When LaMgPd₂ intermetallic (space group Pmmn, No. 59) is calculated with r²SCAN, the reflectance (450 nm) is 43 %, the reflectance (550 nm) is 47 %, the reflectance (633 nm) is 60 % and the reflectance (650 nm) is 61 %. When Y₃Ni intermetallic (space group Pnma, No. 62) is calculated with r²SCAN, the energy of formation is -0.21 eV/atom. We ran r²SCAN on Ca8InGa2 (space group Immm) and found that its field gradient Vzz (In) is -2.19 ×10²¹ V/m², its field gradient's asymmetry (In) is 0.06, its quadrupole coupling size (In) is 40.8 MHz, its highest NQR line (In) is 6.80 MHz, its field gradient Vzz (Ga) is 3.48 ×10²¹ V/m² and its field gradient's asymmetry (Ga) is 1. When TaMoCo₄ intermetallic (space group P-3m1, No. 164) is calculated with r²SCAN, the nearest neighbours (Co–Co) is 2.33 Å, the nearest neighbours (Mo–Co) is 2.68 Å and the nearest neighbours (Ta–Co) is 2.76 Å. We ran r2SCAN+rVV10 shifted to the HSE06 gap on C₂₆H₁₈Br₄CuN₄O₂ (space group P-1, No. 2) and found that its theoretical onset above band gap is 0.03 eV, its onset of direct absorption at 10 per μm is 3.62 eV, its direct absorption at 589 nm is 0.54 per μm and its efficiency of an ideal solar cell 0.5 μm thick by direct absorption is 7.8 %. We ran r²SCAN on Ca₈AuZn₂ intermetallic (space group C2/m, No. 12) and found that its bulk over shear modulus is 2.20, its longitudinal sound speed is 3.64 km/s, its transverse sound speed is 1.94 km/s, its mean sound speed is 2.16 km/s, its Debye temperature is 204 K and its minimum lattice thermal conductivity is 0.42 W/(m K). We ran r2SCAN shifted to the HSE06 gap on Ag₅GeO₄ (space group P2₁/c, No. 14) and found that its theoretical onset above band gap is 0.32 eV, its onset of direct absorption at 10 per μm is 2.32 eV, its direct absorption at 589 nm is 1.5 per μm and its efficiency of an ideal solar cell 0.5 μm thick by direct absorption is 18.9 %. When Hf₂ZrIrN (hafnium zirconium iridium nitride) (space group Cmcm, No. 63) is calculated with r²SCAN, the interband ε2 (3 eV) is 11 and the interband ε2 (5 eV) is 10. When TiV2S4 (space group C2/m) is calculated with r²SCAN, the elastic constant (C44) is 62.9 GPa, the elastic constant (C55) is 61.5 GPa, the elastic constant (C66) is 59.1 GPa, the elastic constant (C15) is -8.4 GPa, the elastic constant (C25) is 21.8 GPa and the elastic constant (C35) is 25.7 GPa. When Tl₂CoBr₂F₂ (space group C2/m, No. 12) is calculated with r2SCAN+U+rVV10, the field gradient Vzz (Br) is -8.39 ×10²¹ V/m², the field gradient's asymmetry (Br) is 0.36, the quadrupole coupling size (Br) is 62.6 MHz, the highest NQR line (Br) is 32.0 MHz, the field gradient Vzz (F) is 5.48 ×10²¹ V/m² and the field gradient's asymmetry (F) is 0.30. When aluminium bromide (space group C2/m, No. 12) is calculated with r2SCAN+rVV10, the hole mass (at 3° from [101]) is 0.85 m_e, the hole mass (along b) is 1.8 m_e and the hole mass (along [10−1]) is 2.7 m_e. When CrSnO(BO₃) (space group Pnma, No. 62) is calculated with r2SCAN+U, the mean Bader charge (Cr) is 1.90 e, the mean Bader charge (Sn) is 1.43 e, the mean Bader charge (B) is 2.41 e and the mean Bader charge (O) is -1.44 e. When LaGaGe (lanthanum gallium germanide) (space group Cc, No. 9) is calculated with r²SCAN, the electrons per atom (filled shells, La 5d) is 2.2, the band centre from the Fermi level (filled shells, La 5d) is -2.30 eV, the electrons per atom (filled shells, La 4f) is 0.1, the band centre from the Fermi level (filled shells, La 4f) is -1.79 eV, the electrons per atom (filled shells, Ga 4s) is 1.0 and the band centre from the Fermi level (filled shells, Ga 4s) is -7.15 eV. When C₆H₁₈Cl₄P₂Si (space group P2₁/c, No. 14) is calculated with r2SCAN+rVV10, the distance to the next valence band is 0.00 eV. When CoIr₄Ga₃ intermetallic (space group I4/mmm, No. 139) is calculated with r²SCAN, the states at the Fermi level per eV per atom of its element (Co 3d) is 0.28, the states at the Fermi level per eV per atom of its element (Ir 5d) is 0.20, the states at the Fermi level per eV per atom of its element (Ga 4s) is 0.008 and the states at the Fermi level per eV per atom of its element (Ga 4p) is 0.058. We ran r2SCAN+rVV10 on C₂H₂CuN₃ (space group P-1, No. 2) and found that its volume is 10.0 Å³/atom. When C2H2CuN3 (P-1) is measured, the volume is 10.84 Å³/atom (293 K, diffraction).